Computed values

Sn3Ge8Si3 in Cm, under uniaxial strain of +0.75% in the [001] direction; GFN1-xTB (tight binding); average volume per atom 25.3 A^3/atom
GePdO2 in Imma; GGA-PBE; average volume per atom 13.8 A^3/atom
WMo5 in C2/m; GGA-PBEsol; average volume per atom 15.4 A^3/atom
BaCaCu2Se4 in P4/mmm; GGA-PBE; average volume per atom 25.8 A^3/atom
SrFe2P2 in I4/mmm, pressure: 2.5 GPa; MACE-MPA-0 (machine-learned potential); average volume per atom 16.1 A^3/atom
LiAg3O2 in Ibam, (001) in-plane biaxial strain of +1%; SevenNet-l3i5+D3(BJ) (machine-learned potential); average volume per atom 14.2 A^3/atom [observed: unstrained LiAg3O2 (Ibam): volume = 14.10 Å³/atom (diffraction)]
1T-titanium diselenide; optB88-vdW; average volume per atom 22.4 A^3/atom [observed: volume = 21.60 Å³/atom (diffraction)]
Ba2AuSbSe4 in Pmmm; PET-OMAD-S (machine-learned potential); average volume per atom 30.2 A^3/atom
GaAl11 in Amm2; PET-OMat-S (machine-learned potential); average volume per atom 16.6 A^3/atom
CuMgSe2 in R3m, under uniaxial strain of -2% in the [0001] direction; GGA-PBEsol; average volume per atom 22.7 A^3/atom
CoFe in P-6m2; GGA-PBEsol (remark: doubtful: a missing or small moment may come from starting with too little spin, or none); average volume per atom 10.0 A^3/atom [observed: CoFe (Pm-3m): volume = 11.66 Å³/atom (diffraction)]
ordered InSe0.5S0.5 in P-6m2; LDA; average volume per atom 26.6 A^3/atom
MnCo2 in P-3m1, at 5 GPa; GGA-PBEsol; average volume per atom 9.8 A^3/atom
La2Cl3Br3 in Pm; GGA-PBEsol; average volume per atom 27.9 A^3/atom
Hf2SnGeO8 in Immm; SevenNet-l3i5+D3(BJ) (machine-learned potential); average volume per atom 11.8 A^3/atom
monoclinic cobalt diantimonide in P2_1/c, (001) in-plane biaxial strain of +1%; PET-OMat-S (machine-learned potential); average volume per atom 20.7 A^3/atom
PbSnTe3 in R3m; r2SCAN+rVV10; average volume per atom 32.9 A^3/atom
Mn3GaN (manganese gallium nitride) in Pm-3m, (001) in-plane biaxial strain of +1.5%; GGA-PBE; average volume per atom 11.0 A^3/atom [observed: unstrained Mn3GaN (Pm-3m): volume = 11.85 Å³/atom (diffraction)]
YSc4N5 in C2/m; MACE-MPA-0 (machine-learned potential); average volume per atom 12.2 A^3/atom
Au2CoSn in Fm-3m; LDA; average volume per atom 16.1 A^3/atom
LaScNb2O8 in I-4; SevenNet-l3i5+D3(BJ) (machine-learned potential); average volume per atom 12.6 A^3/atom
CuZn in R-3m; LDA; average volume per atom 12.1 A^3/atom [observed: CuZn (Pm-3m): volume = 12.77 Å³/atom (diffraction)]
CuPt-ordered In2PAs in R3m; PET-OMAD-S (machine-learned potential); average volume per atom 26.8 A^3/atom
antiperovskite Sc3InN, (001) in-plane biaxial strain of -3%; GGA-PBEsol; average volume per atom 16.5 A^3/atom [observed: unstrained Sc3InN (Pm-3m): volume = 17.60 Å³/atom (diffraction)]